PET-MAD-S 1.6 (machine-learned potential) gives cubic perovskite CaHfO3 (Pm-3m, cubic) a volume of 13.6 Å³/atom. DFT-LDA gives beta-GaSe (P63/mmc) (at 0.5 GPa) a volume of 23.2 Å³/atom. When GaSe (P63/mmc) at ambient pressure is measured, the volume is 24.24 Å³/atom (diffraction). DFT (PBEsol) predicts that perovskite MgGeO3 has a volume of 9.3 Å³/atom. Measurements on MgGeO3 (C2/c) find a volume of 10.88 Å³/atom (293 K, diffraction). rSCAN gives VTa2N3 (P-6m2, hexagonal) a volume of 10.1 Å³/atom. DFT (PBEsol) predicts that 4H-SrMnO3 (uniaxial strain ∥ [1-100]: +1.6%) (remark: not the ground state) has a volume of 11.6 Å³/atom. When unstrained SrMnO3 (P63/mmc) is measured, the volume is 11.64 Å³/atom (diffraction). PET-OMat-S (machine-learned potential) predicts that BiGaO3 (C2/m, monoclinic) (uniaxial strain ∥ [001]: +1.6%) has a volume of 13.9 Å³/atom. DFT (PBEsol) gives AgCoO2 (R-3m, rhombohedral) a volume of 10.4 Å³/atom. DFT (r2SCAN) gives In2FeF4 (I4/mmm, tetragonal) a volume of 16.7 Å³/atom. MACE-MPA-0+D3(BJ) (machine-learned potential) predicts that CdHgZnTe3 (Cm, monoclinic) has a volume of 32.8 Å³/atom. DFT-LDA predicts that Zn2InAlO5 (P6_3/mmc, hexagonal) has a volume of 11.1 Å³/atom. DFT-LDA predicts that ordered In0.5Ga0.5Se (R3m, rhombohedral) has a volume of 25.8 Å³/atom. DFT-LDA gives B27 TiSi (uniaxial strain ∥ [100]: -2%) a volume of 14.1 Å³/atom. PET-MAD-S 1.6 (machine-learned potential) predicts that Ba2OI2 (Cmmm, orthorhombic) has a volume of 34.8 Å³/atom. PET-OMat-S+D3(BJ) (machine-learned potential) gives ReSSe (P-1, triclinic) a volume of 19.2 Å³/atom. SevenNet-l3i5+D3(BJ) (machine-learned potential) gives RbH8AlN4 (P4/n) a volume of 9.7 Å³/atom. Measurements on it find a volume of 10.55 Å³/atom (diffraction). rev-vdW-DF2 predicts that SnPt2S6 (P-31m) (-1% biaxial strain in the (0001) plane) has a volume of 20.8 Å³/atom. PET-MAD-S 1.6 (machine-learned potential) gives Tl4V2O7 (P-3m1, trigonal) a volume of 18.4 Å³/atom. As measured, it has a volume of 18.17 Å³/atom (293 K, diffraction). vdW-DF-cx gives BN (Fmm2, orthorhombic) (uniaxial strain ∥ [010]: -2%) a volume of 8.5 Å³/atom. In experiments on unstrained BN (F-43m), the volume is 5.91 Å³/atom (diffraction). DFT-LDA predicts that CuCl2 (P-3m1) has a volume of 18.3 Å³/atom. As measured, CuCl2 (C2/m) has a volume of 21.92 Å³/atom (diffraction). SevenNet-l3i5 (machine-learned potential) gives NbCo2NiSi2 (Pmn2_1, orthorhombic) a volume of 12.3 Å³/atom. DFT (PBE) gives ordered Si0.5Ge0.5 (I-4m2, tetragonal) a volume of 17.4 Å³/atom. PET-OMat-S (machine-learned potential) predicts that TiTa2NbO8 (Immm) has a volume of 11.9 Å³/atom. DFT (PBE) predicts that ordered YSc1.5Al0.5N3 (C2/m, monoclinic) (P = 10 GPa) has a volume of 11.6 Å³/atom. DFT (PBEsol) gives Mo3Ti4N7 (C2/m, monoclinic) a volume of 9.5 Å³/atom. DFT (PBE) predicts that TaO2F (P42/mmc) (+1.5% biaxial strain in the (001) plane) has a volume of 15.8 Å³/atom. MACE-MPA-0 (machine-learned potential) gives K2ClBr (R-3m) (-0.8% biaxial strain in the (0001) plane) a volume of 34.8 Å³/atom. PET-OMAD-S (machine-learned potential) predicts that AuAg9InSn (P4mm, tetragonal) (uniaxial strain ∥ [001]: +2%) has a volume of 17.6 Å³/atom. vdW-DF-C09 predicts that Nb3MoS8 (Pmm2, orthorhombic) (uniaxial strain ∥ [001]: +2%) has a volume of 18.7 Å³/atom. DFT (PBEsol) gives Al (P6/mmm, hexagonal) a volume of 16.8 Å³/atom. Measurements on Al (Fm-3m) find a volume of 16.60 Å³/atom (diffraction). SevenNet-0 (machine-learned potential) predicts that Ta2NbCo9 (P-3m1, trigonal) (P = 10 GPa) has a volume of 11.6 Å³/atom. WC gives TaNb3Bi4 (Pmm2) (at 6 GPa) a volume of 21.9 Å³/atom. PET-MAD-S 1.6 (machine-learned potential) predicts that Ti6IrAu (Pm-3, cubic) (uniaxial strain ∥ [001]: +3%) has a volume of 16.4 Å³/atom.